1. fcc platinum: LDA elastic constant C44 80.54 GPa, Poisson's ratio from the Hill-averaged bulk and shear moduli 0.396, vL (polycrystal) 4.228 km/s, polycrystalline shear wave velocity 1.755 km/s, Debye temperature ΘD from the average sound velocity 241.3 K [experiment: C44 = 76 GPa (fcc), Poisson's ratio = 0.38 (fcc), longitudinal speed of sound = 3.96 km/s (298 K), transverse speed of sound = 1730 m/s (293 K), Debye temperature = 240 K (compiled low-temperature limit)]
2. In4P3As [I-42m]: GFN1-xTB (tight binding) elastic constant C44 28.58 GPa, Poisson's ratio from the Hill-averaged bulk and shear moduli 0.344, empirically estimated Vickers hardness 3.332 GPa, vL (polycrystal) 4.383 km/s, polycrystalline shear wave velocity 2.136 km/s, Debye temperature ΘD from the average sound velocity 238.4 K
3. WMoN2 [P3m1]: PET-MAD-S 1.6 (machine-learned potential) elastic constant C44 41.27 GPa
4. L12 Ni3Pt [Pm-3m]: PBEsol elastic constant C44 142.1 GPa, largest local magnetic moment (spin contribution) 0.679 Bohr magnetons, Poisson's ratio from the Hill-averaged bulk and shear moduli 0.311, vL (polycrystal) 5.311 km/s, polycrystalline shear wave velocity 2.784 km/s, Debye temperature ΘD from the average sound velocity 408.8 K
5. GeSc2Te4 [I-4m2]: PBEsol elastic constant C44 23.54 GPa
6. Pb2SeTe [R-3m]: PET-OMat-S (machine-learned potential) elastic constant C44 32.03 GPa, Poisson's ratio from the Hill-averaged bulk and shear moduli 0.314, vL (polycrystal) 2.975 km/s, polycrystalline shear wave velocity 1.550 km/s, Debye temperature ΘD from the average sound velocity 161.6 K
7. LuPrSn6 [P4/mmm]: SevenNet-0 (machine-learned potential) elastic constant C44 13.80 GPa
8. GaAlSb2 [P-4m2]: PET-OMAD-S (machine-learned potential) elastic constant C44 36.45 GPa, Poisson's ratio from the Hill-averaged bulk and shear moduli 0.257, empirically estimated Vickers hardness 4.203 GPa, vL (polycrystal) 4.169 km/s, polycrystalline shear wave velocity 2.384 km/s, Debye temperature ΘD from the average sound velocity 257.2 K [experiment: Al0.5Ga0.5Sb (alloy, F-43m): Knoop hardness = 335 kgf/mm², or 3.29 GPa (polycrystal)]